compound & space group & case & theory & remark & result & experimental value \\
\hline
FeCuNi5 & Imm2, No. 44 & - & PBEsol & - & electronic density of states near the Fermi level (within about 0.2 eV) 1.179 states/eV per atom; spin polarization near the Fermi level -70.71 %; largest local spin magnetic moment μ_spin 2.630 μB & - \\
C9H11ClN2O & P-1, No. 2 & - & SCAN+rVV10 & doubtful & electron effective mass m* 4.83 m₀ & - \\
Zr2TiCo3Cu6 & Fmmm, No. 69 & - & r2SCAN & - & unit-cell edge length a 5.018 Å; b lattice parameter 8.222 Å; unit cell dimension c 15.06 Å; ρ 8.428 g/cc; mean nearest-neighbor separation 2.459 Å & - \\
CdBe2S3 & Cc, No. 9 & - & PET-MAD-S 1.6 (machine-learned potential) & - & volume per atom 17.4 A^3/atom & - \\
TiFe3Tl2 & P4/mmm, No. 123 & - & PET-OMat-S (machine-learned potential) & - & bulk modulus B0 69 GPa & - \\
La4Au3Zn & Pmm2, No. 25 & - & HSEsol+SOC & - & electronic density of states near the Fermi level (within about 0.2 eV) 0.627 states/eV per atom & - \\
CdNiO2 & Pmmm, No. 47 & - & r2SCAN & doubtful & orientationally averaged effective hole mass (harmonic average) 0.722 m₀ & - \\
Fe14CoPb & Cmmm, No. 65 & - & PET-OMat-S (machine-learned potential) & - & volume per atom 12.3 A^3/atom & - \\
ordered HgMnS0.5Te1.5 & Pmmm, No. 47 & - & PBEsol & - & calculated E_gap 0.00 eV & - \\
beta-CuCNS & R3m & -0.8% uniaxial strain along [11-20] & GLLB-SC & - & calculated minimum direct energy gap 4.245 eV & CuCNS (rhombohedral beta-CuCNS, R3m): smallest direct gap = 3.84 eV (film, UV-vis absorption) \\
Ba4ZnCuF12 & C2/m, No. 12 & - & r2SCAN & - & formation energy per atom -3.57 eV/atom & - \\
ordered HgSnS1.5Te0.5 & P4mm, No. 99 & - & r2SCAN & - & ρ 7.109 g/cc; mean nearest-neighbor separation 2.754 Å; unit-cell edge length a 4.048 Å; unit cell dimension c 12.29 Å; d_avg (Sn site to first-shell neighbours) 2.850 Å & - \\
Pt2FeCo & Imm2, No. 44 & - & HSEsol & - & magnetization M 1.59 Bohr magnetons per atom & - \\
BaSrNH & P63mc, No. 186 & - & HSE06+BSE & - & median optical excitation energy 4.101 eV & - \\
Li2CuPS4 & I-42m & - & SOGGA11 & - & calculated minimum direct energy gap 1.927 eV & - \\
Au2HgSnS2Te2 & Fmm2, No. 42 & - & PBEsol & - & electronic density of states near the Fermi level (within about 0.2 eV) 0.173 states/eV per atom & - \\